We ran HSE06 hybrid DFT on a sheet of ScSbSe2Te [R3m] (1 layer) and found that its computed Eg is 0.96 eV. When the (11-20) Hg3SSeTe surface [P3m1] (8.9 Å thick) is calculated with DFT (PBEsol), the EA is 4.48 eV. We ran r2SCAN+D3(BJ) on 2H-gallium monosulfide and found that its computed smallest direct gap is 2.237 eV. Measurements on it find a smallest direct gap of 2.83 eV (single crystal, 298 K, peak position, possibly excitonic, reflection peak). We ran PET-MAD-S 1.6 (machine-learned potential) on a sheet of ordered Ta0.5Nb0.5S2 [Cm] (1L) (remark: doubtful: it includes the strain energy of another functional's geometry) and found that its formation energy from the elements is -1.20 eV per atom. When GeBiSbTe4 [R3m] is calculated with r2SCAN meta-GGA (remark: doubtful), the me* is 0.25 m_e. We ran DFT (PBE) on MoGeSi [P21/m] and found that its average DOS within approximately ±0.4 eV of the Fermi level is 0.131 states/eV per atom. When the (101) Sc2Co surface [I4/mcm] (4.2 Å thick) is calculated with r2SCAN meta-GGA, the computed Eg is 0.00 eV. We ran DFT (PBE) on the neutral C self-interstitial in HfSiC2 [R3m] (+2.25% biaxial strain in the (0001) plane of the ordered structure, 28-atom supercell) and found that its computed maximum gap around the Fermi energy is 0.276 eV and its computed energy of the lowest unoccupied state relative to the highest occupied state is 0.101 eV. When Fe2PtNi3 [P4/mmm] is calculated with WC, the average DOS within approximately ±0.2 eV of the Fermi level is 1.022 states/eV per atom, the spin polarisation of the electronic states near the Fermi level is -56.29 % and the maximum site-projected spin moment is 2.734 Bohr magnetons. We ran DFT (PBEsol) on a Ga-for-Al substitution in Ti2RuAl [P4/mmm] (x_Ga = 12.5%) (remark: doubtful: the average over energy may be far from the value at the Fermi level itself, and can even change the other way) and found that its average DOS within approximately ±0.4 eV of the Fermi level is 0.813 states/eV per atom. When bcc indium metal is calculated with r2SCAN+D4, the atomic volume is 26.2 Å³ per atom. Experiment gives In (I4/mmm) a volume of 26.14 Å³/atom (diffraction). We ran DFT (PBE) on the (001) surface of GeO2 [P43212] (9.1 Å film) and found that its EA is 6.14 eV. We ran PBE+D3(BJ) on Hf2Sn3S7Se3 [P3m1] and found that its unit-cell edge length a is 3.684 Å and its unit-cell parameter c is 29.40 Å. We ran DFT (PBEsol) on the neutral Cs vacancy in CsOs2O6 [I41/amd] (calculated in a cell of 36 atoms) and found that its average DOS within approximately ±0.4 eV of the Fermi level is 0.606 states/eV per atom. We ran HSE06@PBE on the (100) LiBiSeTe surface [Pmn21] (8.9 Å thick) and found that its ionization potential is 5.42 eV. We ran PET-OMAD-S+D3(BJ) (machine-learned potential) on Al2CS [R3m] and found that its atomic volume is 14.9 Å³ per atom.